1. tetragonal In₂Al₂PAs₃ (P-4m2): DFT (PBEsol) calculated smallest direct gap 0.835 eV
2. delafossite AgInO₂, -2.4% uniaxial deformation along [1-100]: GLLB-SC calculated smallest direct gap 1.982 eV; vs measured: unstrained AgInO2 (3-layer polytype, R-3m): smallest direct gap 3.0 eV (powder, diffuse reflectance)
3. ilmenite-type ZnGeO3 (R-3), +2.4% biaxial strain in the (0001) plane, other dimensions held: HSE06 hybrid DFT calculated smallest direct gap 4.033 eV
4. LiScSn2O6 (R3): DFT-LDA calculated smallest direct gap 2.826 eV
5. La2Ti2O7 (C2/m): RS-DDH calculated smallest direct gap 6.475 eV; vs measured: La2Ti2O7 (P21): optical gap 4.0 eV
6. CuNbO3 (C2/m), +2.4% biaxial strain in the (001) plane, other dimensions held: HSE06 hybrid DFT calculated smallest direct gap 2.146 eV; vs measured: unstrained CuNbO3 (C2/m): smallest direct gap 2.09 eV (powder, diffuse reflectance)
7. hexagonal SiSn (P6₃mc): GW (G₀W₀@r²SCAN) calculated smallest direct gap 1.015 eV
8. Mg2HgZn2Te5 (R3m): HLE17 calculated smallest direct gap 1.177 eV
9. monoclinic NaLi₃B₂F₁₀ (C2/m), under biaxial strain of +1% in the (001) plane, other dimensions fixed: HSE06 hybrid DFT calculated smallest direct gap 9.540 eV, E_strain 0.719 meV/atom, average in-plane stress (tensile positive) 1.032 GPa
10. monoclinic Li₂Ga₂Se₃Te (C2), under biaxial strain of +1% in the (010) plane: HSE06 hybrid DFT calculated smallest direct gap 2.916 eV
11. rhombohedral TiAs₂S₆ (R3), under biaxial strain of +1.5% in the (0001) plane: r²SCANh+SOC calculated smallest direct gap 2.268 eV
12. cubic BN (F-43m): revM11 calculated smallest direct gap 16.04 eV; vs measured: BN (hexagonal (layered), P63/mmc): smallest direct gap 6.42 eV (film, 300 K, photocurrent excitation spectroscopy)
13. scheelite YNbO₄, +1.5% uniaxial deformation along [001]: DD-RSH-CAM+SOC calculated smallest direct gap 7.010 eV; vs measured: unstrained YNbO4 (C2/c): band gap 4.4 eV (transmittance)
14. 2H-ScCuO₂ (P6₃/mmc): HSEsol calculated smallest direct gap 3.718 eV; vs measured: ScCuO2 (3-layer polytype, R-3m): optical gap 3.88 eV (powder, UV-vis absorption spectra)
15. wurtzite InAs (P6₃mc), -1.6% uniaxial deformation along [0001]: HSE06 hybrid DFT calculated smallest direct gap 0.532 eV; vs measured: InAs (wurtzite, P63mc): band gap 0.48 eV (nanostructure, 10 K, polarized photocurrent spectroscopy)
16. orthorhombic Na₂PtSe₂ (Cmc2₁): evGW@r²SCAN calculated smallest direct gap 2.870 eV
17. monoclinic Bi₂Se₃ (P2₁/m): BLYP calculated smallest direct gap 1.179 eV; vs measured: Bi2Se3 (rhombohedral, R-3m): band gap 0.3 eV (single crystal)
18. Sr6S5Se (C2/m), +0.75% biaxial strain in the (001) plane: DSH calculated smallest direct gap 4.702 eV
19. trigonal Al₃PSb₂ (P3m1), +1.6% uniaxial deformation along [0001]: LC-ωPBE calculated smallest direct gap 5.433 eV
20. trigonal GeAs₄STe₆ (P-3m1), same cell size and shape as GeSb₄STe₆: rVV10 (remark: doubtful: the gap is so narrow that the bands may be crossed or inverted) calculated smallest direct gap 0.272 eV
21. SnPt2S4Se2 (P3m1), +3% uniaxial strain along [1-100], other dimensions held: DFT-LDA calculated smallest direct gap 0.828 eV
22. In3GaP2Sb2 (Cm), at 3 GPa: HSEsol calculated smallest direct gap 0.436 eV
23. HgSb2Se2Cl2 (C2/m), +2.4% biaxial strain in the (001) plane: r²SCAN+D3(BJ) calculated smallest direct gap 1.251 eV
24. hexagonal BiTeF (P6₃mc): DFT (PBEsol) calculated smallest direct gap 1.369 eV